DFT results

Crystal  Symmetry  System  Theory  Remark  Result  experiment
rhombohedral hafnium niobium silicide (Hf3Nb3Si2)  R32  -  MACE-MPA-0 (machine-learned potential)  -  shear modulus (Hill average) 76.84 GPa; Young's modulus (Hill average) 201.4 GPa; elastic constant C11 275.7 GPa; elastic constant C12 126.9 GPa; elastic constant C13 128.9 GPa; elastic constant C33 271.0 GPa  -
orthorhombic Hg2Zn3SeTe4  Imm2  -  PBEsol  -  volume 29.4 Å³ per atom  -
niobium rhenium sulfide (NbReS4)  -  two-dimensional (2D) nanosheet  LDA  doubtful: it includes the strain energy of another functional's geometry  energy of formation -1.04 eV per atom  -
rhombohedral RbNiAsO4  R-3  -  PBE+U  -  largest spin moment on one atom 1.800 μB  -
LiScF4  R-3m  -  PBE  -  volume 11.5 Å³ per atom  -
zinc-blende AlP  F-43m  -1.5% uniaxial strain along [001]  GW (G0W0 from PBE)  -  theoretical smallest direct gap 4.118 eV  unstrained AlP (F-43m): smallest direct gap 3.6 eV (298 K, at zone centre)
TaVNb2O10  Cm  at 2.5 GPa  r2SCAN  doubtful: the cells may differ in a second way, such as a distortion that only some of them made, so their differences needn't come from the stated change  mean electron mass 0.72 electron masses  -
cubic LAO  -  +3% strain along the [110] axis, no transverse cell relaxation  WC  -  theoretical smallest direct gap 3.248 eV  unstrained LaAlO3 (R-3c): band gap 5.6 eV (single crystal, optical measurement)
rhombohedral Cd5S2SeTe2  R3m  -  PBEsol  without LO-TO splitting  top optical phonon 276 cm⁻¹  -
orthorhombic SnSi2O6  C222  -  PBE+D3(BJ)  -  theoretical band gap 3.19 eV  -
Mn6SSe4Te  P3m1  -  PET-OMat-S (machine-learned potential)  -  lowest optical phonon at the zone centre (negative if imaginary) 16.08 cm⁻¹  -
hafnium zirconium titanium sulfide (Hf2ZrTiS8)  -  two-dimensional (2D) nanosheet  PBE  -  mean electron mass 0.56 electron masses  -
trigonal GeBiSb3Te7  P3m1  (0001) plane strained biaxially by +0.5%  rev-vdW-DF2  -  lattice constant a 4.347 Å; lattice constant c 23.61 Å; density 6.621 g/cm³; mean distance to the nearest neighbour 3.049 Å; shortest distance from Sb to its first shell of neighbours 3.032 Å; longest distance from Sb to its first shell of neighbours 3.202 Å  -
rhombohedral lead iron tin oxide (PbFe2SnO6)  R3  uniaxial strain ∥ [0001]: -1.6%  PBE+U  -  largest spin moment on one atom 4.113 μB  -
tetragonal La-In-Bi compound LaInBi  I41md  -  SevenNet-0 (machine-learned potential)  doubtful: it relaxed to a cell whose proportions differ from the given one's by over 8%  volume 34.0 Å³ per atom  -
Cr2SbTe  P-6m2  -1.2% biaxial strain in the (0001) plane  r2SCAN  -  volume 22.0 Å³ per atom  -
C14 Laves phase TiFe2  P63/mmc  -  PBEsol  -  lattice constant a 4.635 Å; lattice constant c 7.628 Å; density 7.469 g/cm³; mean distance to the nearest neighbour 2.425 Å; shortest distance from Fe to its first shell of neighbours 2.259 Å; longest distance from Fe to its first shell of neighbours 2.375 Å  a = 4.769 Å (C14 (MgZn2 type), 298 K)
hexagonal MoSSe  P-6m2  P-6m2 ordering, 5% unlike pairs  PBE0@PBE  -  theoretical band gap 1.50 eV  MoSSe (P3m1): optical gap 1.68 eV (film, 1 layer, photoluminescence)
trigonal BAl2N3  P3m1  at 6 gigapascals  HSE06@PBE  -  theoretical band gap 4.34 eV  -
tetragonal SnZrSi2O8  I-4m2  -  mBJ  -  theoretical smallest direct gap 4.494 eV  -
orthorhombic molybdenum ruthenium iridium oxide (Mo2RuIrO8)  Cmmm  -  LAK  -  density of states within about 0.4 eV of the Fermi level 0.382 states/eV per atom  -
zinc blende tin carbide  F-43m  -  PBE  -  volume 16.5 Å³ per atom  -
rhombohedral Sb  R-3m  +0.5% uniaxial strain along [11-20]  PBE  without LO-TO splitting  top optical phonon 145 cm⁻¹  Sb (R-3m): highest zone-centre phonon 150 cm⁻¹ (at room temperature, by Raman spectroscopy, on crystalline antimony of 99.999% purity)
hexagonal ordered CuBr1.5I0.5  P-6m2  -  SevenNet-0 (machine-learned potential)  -  volume 28.7 Å³ per atom  -